DFT results

hexagonal NbMoSe4 [No. 187], point defect Ta_Nb, site fraction 1/4; GFN1-xTB (tight binding) (remark: doubtful: it relaxed to a cell whose proportions differ from the given one's by over 8%); electronic DOS in a window of about ±0.4 eV centered on the Fermi energy 0.521 states/eV per atom
trigonal In2GaTe2Se [No. 156]; r2SCAN meta-GGA; electronic DOS in a window of about ±0.4 eV centered on the Fermi energy 0.362 states/eV per atom
monoclinic BiSb3Se6 [No. 8], point defect Mg_Sb (site 1 of 3), site fraction 1/9; rev-vdW-DF2; unit-cell edge length a 7.026 Å; unit cell dimension b 4.070 Å; lattice constant c 19.10 Å; average distance from the dopant site to its 6 nearest neighbors 2.804 Å; relative variation of the volume per atom -1.575 %
trigonal NiS [No. 164], neutral point defect S_Ni, 36-site supercell, μ_S at the S-rich limit; PET-OMat-S (machine-learned potential); formation energy E_f 2.20 eV
MgSc2S4 thiospinel, neutral point defect Sc_Mg, vs. pure elements, 28 atoms/cell; r2SCAN meta-GGA; formation energy E_f -0.18 eV
monoclinic NbSn2S4Se2 [No. 8], sheet, 1 ML; PBE+D3(BJ); electronic DOS in a window of about ±0.2 eV centered on the Fermi energy 0.215 states/eV per atom
CuPt-type InGaP2(11-20), d_slab = 10.0 Å; rSCAN; E_vac − E_CBM 4.20 eV
orthorhombic GaAlN2 [No. 26], point defect Ge_Ga, site fraction 1/8; DFT (PBE); unit-cell edge length a 3.186 Å; unit cell dimension b 5.500 Å; lattice constant c 5.174 Å; average distance from the dopant site to its 4 nearest neighbors 1.948 Å; relative variation of the volume per atom 1.266 %
orthorhombic Th2SiGe(010) [No. 26], d_slab = 5.9 Å; r2SCAN meta-GGA; work function φ 3.14 eV
rhombohedral GaAlP2 [No. 160]; DFT (PBE); elastic tensor component C44 43.25 GPa
HfSnPt2S8, sheet; DFT (PBE); E_vac − E_CBM 5.22 eV
marcasite-type FeP2(010), d_slab = 8.4 Å; LAK (remark: doubtful); ionization potential (IP) 5.38 eV
triclinic Ga6P3Sb2As [No. 1], neutral point defect Va_Sb, vs. pure elements, 48 atoms/cell; r2SCAN meta-GGA (remark: doubtful); formation energy E_f 2.58 eV
tetragonal Ge5HfN8 [No. 82], point defect Sb_Ge (site 2 of 2), site fraction 1/10; HSEsol (remark: doubtful: the moment doesn't fit the electron count, so bands are partly filled on this k-mesh); computed largest Eg near the Fermi energy 1.060 eV; computed highest occupied to lowest unoccupied eigenvalue gap 0.000 eV; M_tot per cell 0.750 μ_B; largest atomic spin magnetic moment 0.124 μ_B
Tl2Ti2AsPSe10 [Cm], sheet, 1 layer; DFT-LDA; computed min. direct gap 0.967 eV
rhombohedral Li2ClI(11-20) [No. 166], d_slab = 6.0 Å; HSE06 hybrid DFT; ionization potential (IP) 6.47 eV
orthorhombic Sn9Pb3O16 [No. 21]; optB86b-vdW; directional harmonic mean hole mass ⟨1/mh*⟩⁻¹ 0.885 mₑ
Ti4Fe8Sn3C [Pm-3m]; PET-OMat-S (machine-learned potential); isotropic shear modulus μ (Hill approximation) 76.82 GPa; VRH Young's modulus 203.1 GPa; max. Γ phonon freq. (computed cell) 337.3 cm^-1; Poisson's ratio (Voigt–Reuss–Hill average) 0.322; longitudinal wave speed cL in a polycrystal 6.001 km/s; transverse elastic wave velocity in the polycrystal 3.075 km/s
tetragonal NiCuAl2(110) [No. 123], d_slab = 8.2 Å; PET-OMat-S (machine-learned potential); surface energy σ 1.26 J/m^2
trigonal TiSSe [No. 156], sheet, 5L; DFT-LDA (remark: doubtful); work function φ 5.70 eV
GeSb2SeTe3, Sn substituting for Sb (site 2 of 2) in a sheet, under +1% of biaxial strain in its plane, 1 in 8; DFT (PBE) (remark: doubtful); work function φ 4.64 eV
Sc3AlGa4O12 [R3]; DFT (PBEsol); computed band gap Eg 4.14 eV
YNbPd, (110) film, ca. 9 Å thick, outermost palladium exchanged for nickel; DFT (PBEsol); electronic DOS in a window of about ±0.2 eV centered on the Fermi energy 0.916 states/eV per atom
monoclinic K2Se3 [No. 9], point defect Sb_Se (5-fold site), site fraction 1/18; DFT (PBEsol); M_tot per cell 1 μ_B; largest atomic spin magnetic moment 0.204 μ_B
C49 TiSi2 [Cmcm], (001) surface, 8.9 Å film; optB88-vdW (remark: doubtful: it includes the strain energy of another functional's geometry); surface energy σ 1.68 J/m^2
alpha-Si3N4 [No. 159], point defect O_N (site 2 of 4), site fraction 1/16; DFT (PBE); computed largest Eg near the Fermi energy 4.636 eV; computed highest occupied to lowest unoccupied eigenvalue gap 0.000 eV [experimental value: undoped Si3N4 (P31c): optical gap = 5.6 eV (powder, diffuse reflectance edge)]
hexagonal Li3P; HSE06@PBE; computed band gap Eg 1.39 eV
cubic Zn4Te3S [No. 215]; DFT (PBE); excess enthalpy over a mechanical mixture of F-43m ZnTe and F-43m ZnS 42.93 meV per atom
monoclinic FeAsS(100) [No. 14], d_slab = 15.6 Å; DFT (PBE) (remark: doubtful); computed band gap Eg 0.15 eV [experimental value: bulk FeAsS (P21/c): band gap = 0.78 eV]
PtNiCuAl2 [P3m1]; DFT (PBEsol); ΔEf -0.50 eV/atom
ZrTa5C6 [P-3m1], N substituting for C (site 1 of 3), 1 in 24; r2SCAN meta-GGA; electronic DOS in a window of about ±0.4 eV centered on the Fermi energy 0.286 states/eV per atom
rhombohedral Ag2Cu2Al [No. 160]; DFT (PBE); electronic DOS in a window of about ±0.4 eV centered on the Fermi energy 0.278 states/eV per atom